Calculated properties

formula  symmetry  case  observed  theory  remark  result
cubic TaNbWRu  F-43m  -  -  PET-MAD-S 1.6 (machine-learned potential)  -  speed of sound (longitudinal, polycrystalline) 4.745 km s⁻¹; transverse elastic wave velocity in the polycrystal 2.595 km s⁻¹; Θ_D (elastic) 339.6 K
monoclinic SrAu2SnSe2S2  C2  -  -  PET-MAD-S 1.6 (machine-learned potential)  doubtful: it relaxed to a cell whose proportions differ from the given one's by over 8%  atomic volume 27.7 Å^3/atom
orthorhombic Na4CuAgCl6  Cmmm  -  -  MACE-MPA-0 (machine-learned potential)  -  E_f -1.41 eV/atom
O3-NaTiS2  -  neutral interstitial H (H_i), periodic cell with 28 atoms  -  TASK  -  density of states N(E) averaged over approximately E_F ± 0.4 eV 0.491 states/eV per atom
YNi2Al2  I4/mmm  (100) surface, 3.9 Å film  -  DFT (LDA)  -  calculated band gap 0.00 eV
rhombohedral Pd2Se3(0001) surface  R-3c  thickness t = 8.2 Å  -  PBEsol+DMFT  -  calculated band gap 0.00 eV
orthorhombic Ba2CuO3  Immm  N at the O position (N_O) (next to 2 Cu), 16.7% N substitution  -  MS2  -  density of states N(E) averaged over approximately E_F ± 0.4 eV 0.305 states/eV per atom
RuNi4Al5  P4/m  (101) surface, 10.7 Å film  -  DFT (PBEsol)  -  density of states N(E) averaged over approximately E_F ± 0.2 eV 0.527 states/eV per atom
tetragonal Mn2Ni3Cu  P4/mmm  -  -  N12  -  net spin moment 1.45 μB/atom
monoclinic Ra2CdBi2  C2/c  -  -  DFT (PBEsol)  -  calculated E_gap (HOMO-LUMO) 0.114 eV
tetragonal Ir3CuZn4(100) surface  I4/mmm  thickness t = 6.3 Å  -  SG4  doubtful: it includes the strain energy of another functional's geometry  surface energy per unit area 1.98 J m⁻²
triclinic ordered V2Al2.5Ga0.5  P-1  -  -  DFT (r2SCAN)  -  average distance between Ga and its 12 nearest neighbours 2.738 angstrom
CoSiGe  F-43m  -  -  hybrid DFT (HSE06)  -  atomic volume 13.3 Å^3/atom
Cs3Bi2Cl9  P321  Sb substituting for Bi, 1 in 4  -  hybrid DFT (HSE06)  -  ΔE_sub 0.46 eV
rhombohedral Ti2Si5C7  R3m  P at the Si position (P_Si) (site 2 of 5), 20% P substitution  -  DFT (r2SCAN)  doubtful: the moment doesn't fit the electron count, so bands are partly filled on this k-mesh  calculated largest eigenvalue gap in the neighborhood of the Fermi level 0.872 eV; calculated E_gap (HOMO-LUMO) 0.000 eV
Nb8Ge  Fmmm  neutral Nb vacancy (next to 2 Ge and 12 Nb), 36-atom cell  -  DFT (r2SCAN)  -  density of states N(E) averaged over approximately E_F ± 0.4 eV 0.929 states/eV per atom
rock-salt InP  Fm-3m  Ir substituting for In, 6.25% Ir  -  DFT (r2SCAN)  -  lattice parameter along the a axis 5.477 angstrom; average nearest-neighbor distance at the 6-coordinate dopant site 2.422 angstrom; relative change in volume per atom -0.961 %
Sr2Pd  Pnma  (001) surface, 14.5 Å film  -  DFT (PBEsol)  -  surface energy per unit area 0.48 J m⁻²
rhombohedral MgCo4Ga3(11-20) surface  R-3m  thickness t = 10.1 Å  -  HISS  -  calculated band gap 0.00 eV
FePt  C2/m  -  FePt (P4/mmm): saturation moment per atom 1.7 μB (magnetization)  DFT (PBEsol)  -  net spin moment 1.60 μB/atom
rhombohedral Y3AlS  R-3m  -  -  AM05  -  density of states N(E) averaged over approximately E_F ± 0.4 eV 0.577 states/eV per atom
tetragonal MnNiZn6  P4/mmm  neutral vacant Zn site (Va_Zn) (site 2 of 2), vs. pure elements, 32 atoms/cell  -  DFT (LDA)  doubtful: it includes the strain energy of another functional's geometry  defect formation enthalpy ΔH_f 2.05 eV
V3W3Mo  P-1  -  -  MVS  -  density of states N(E) averaged over approximately E_F ± 0.4 eV 0.725 states/eV per atom
Nb2AlC MAX phase  -  Br at the C position (Br_C), substitution level 1/8  -  DFT (r2SCAN)  -  ΔE_sub 5.63 eV